Calculated properties

According to optB88-vdW, wurtzite tin monocarbide (biaxial ε∥ = +1.5%, (0001) plane) has a volume of 17.4 Å³ per atom.
According to PBE, a 2D sheet of MoSSe (remark: doubtful) has an ionization potential of 5.25 eV.
According to PBE, ordered Zn0.5Hg0.5Se0.25Te0.75 (space group Cm) has a volume of 31.6 Å³ per atom.
According to r2SCAN+rVV10, In2B3N5 (space group Imm2) has a calculated band gap of 1.65 eV.
Measurements on unstrained PbGeO3 (phase not stated) find a density of 6.54 g/cm³ (single crystal). At the PBEsol level, lead metagermanate (space group Pm-3m) (ε_[001] = +1%, uniaxial) shows a density of 9.569 g/cm³, a mean distance to the nearest neighbour of 2.078 Å, a shortest distance from Ge to its first shell of neighbours of 1.915 Å, a longest distance from Ge to its first shell of neighbours of 1.939 Å and a mean transverse strain of -0.300 %.
According to PET-OMat-S (machine-learned potential), ordered Hf0.5Ti0.5O2 (space group P2_12_12) (biaxial ε∥ = -3%, (001) plane) has an energy relative to the unstrained cell of 21.13 meV/atom and a mean in-plane stress, positive in tension of -9.821 GPa.
At the PBEsol level, ordered Ge0.75Si0.25 (space group P3m1) (ε_[1-100] = +1.2%, uniaxial) shows a calculated band gap of 0.00 eV.
According to LDA, Co6WTa (space group P-6m2) (biaxial ε∥ = -0.75%, (0001) plane) has a strain normal to the (0001) plane of 0.494 %.
At the PBE level, SnHfPb3O7 (space group I4mm) (remark: doubtful: it includes the strain energy of another functional's geometry) shows an energy of formation of -1.75 eV per atom.
At the PBEsol level, Hf8Al4CN3 (space group P-3m1) (+4.5% biaxial strain in the (0001) plane) shows a density of states within about 0.4 eV of the Fermi level of 0.334 states/eV per atom, an energy relative to the unstrained cell of 54.04 meV/atom and a mean in-plane stress, positive in tension of 11.81 GPa.
Experiment gives RuGe0.5Si0.5 (alloy, P213) at ambient pressure a band gap of 0.2 eV (electrical transport). According to PBEsol, ordered RuGe0.5Si0.5 (space group P2_1) (at p = 3 GPa) has a calculated band gap of 0.16 eV.
At the LDA+U level, TaSbO5 (space group I4mm) shows a calculated smallest direct gap of 1.885 eV.
According to rVV10, Al4Ni3Pd (space group P4/mmm) has a volume of 12.9 Å³ per atom.
According to r2SCAN, V4C3N (space group Pm-3m) (remark: doubtful: it includes the strain energy of another functional's geometry) has an energy of formation of -0.72 eV per atom.
According to PBE+U, MnSrF5 (space group P2_12_12_1) has a net moment of 0.57 μB per atom.
According to PBEsol, Ru2SnPb3O9 (space group P4/mmm) (remark: doubtful: the average over energy may be far from the value at the Fermi level itself, and can even change the other way) has a density of states within about 0.4 eV of the Fermi level of 0.386 states/eV per atom and a spin polarisation near the Fermi level of -15.32 %.
At the LDA level, ordered PbSe0.5Te0.5 (space group R-3m) shows a lowest optical phonon at the zone centre (negative if imaginary) of 30.03 cm⁻¹.
At the PET-OMat-S+D3(BJ) (machine-learned potential) level, Pt2CsTe3 (space group R-3m) shows a lowest optical phonon at the zone centre (negative if imaginary) of 36.78 cm⁻¹.
According to LAK, In3ScAl2N6 (space group P31m) has an energy of formation of -0.85 eV per atom.
According to PBE, Co3Ir (space group P4/mmm) (on the lattice of Co3Cu) has a net moment of 1.01 μB per atom.
At the PBEsol level, RuFe6 (space group C2/m) shows a volume of 11.4 Å³ per atom.
According to MACE-MPA-0 (machine-learned potential), GaPtMn2 (space group Pmmm) has a volume of 14.3 Å³ per atom.
At the PBEsol level, La3YO6 (space group Pm) shows an energy of formation of -3.54 eV per atom.
At the PBE level, CdZnS2 (space group P3m1) (+3% biaxial strain in the (0001) plane) (remark: doubtful) shows a static permittivity of 10.9.